First-principles data

wurtzite AlN (P63mc), -2% biaxial strain in the (0001) plane / DFT (PBEsol) (remark: without LO-TO splitting) / top optical phonon: 733 cm-1; vs lab value: AlN (F-43m): highest zone-centre phonon 646 cm⁻¹ (film, infrared spectroscopic ellipsometry)
MgZnSnO4 (Imma), +2.4% biaxial strain in the (001) plane / rigid-ion Morse (force field) / volume: 11.3 Å³/atom
ordered TiSi0.75Ge0.25 (P2/m), uniaxial [001] strain of +0.8% / SevenNet-l3i5 (machine-learned potential) (remark: doubtful) / volume: 15.0 Å³/atom
LiLa4CrO8 (Cmmm) / PBE+U / lattice constant a: 5.471 Å / lattice constant b: 12.59 Å / lattice constant c: 5.465 Å
Ta2Si3C5 (I-4m2), +0.8% (001) biaxial strain / PET-OMAD-S (machine-learned potential) / energy relative to the unstrained cell: 1.443 meV/atom / mean in-plane stress, positive in tension: 2.413 GPa
Mn2STe (Pm), -0.75% uniaxial strain along [100] / r2SCAN+rVV10 / net moment: 0.00 μB/atom
ordered Si0.5Ge0.5 (P3m1) / PET-OMAD-S (machine-learned potential) / volume: 21.2 Å³/atom
A15 Mo3Pt (Pm-3n), +2% biaxial strain in the (111) plane / DFT (PBE) (remark: doubtful: the average over energy may be far from the value at the Fermi level itself, and can even change the other way) / density of states within about 0.2 eV of the Fermi level: 1.064 states/eV per atom
BiSb3SeTe5 (R3m), +3% uniaxial strain along [1-100] / PBEsol0 (remark: doubtful: the step to a band edge, which was taken from another method's bands, may not hold here) / theoretical band gap: 0.54 eV
PtTe (R-3m), -1.2% (10-10) biaxial strain / DFT-LDA / theoretical band gap: 0.00 eV; vs lab value: unstrained PtTe (R-3m): band gap 0 eV (a metal, no gap)
tantalum tetratelluride (P4/mcc) / optB88-vdW / elastic constant C44: 18.19 GPa / Poisson's ratio (Hill average): 0.239 / longitudinal speed of sound in a polycrystal: 3.022 km/s / transverse speed of sound in a polycrystal: 1.770 km/s / elastic Debye temperature: 185.5 K
Ag6BiSbSe6 (R3), [11-20], [1-100] shear strain component = +3% / DFT (PBE) / theoretical smallest direct gap: 1.200 eV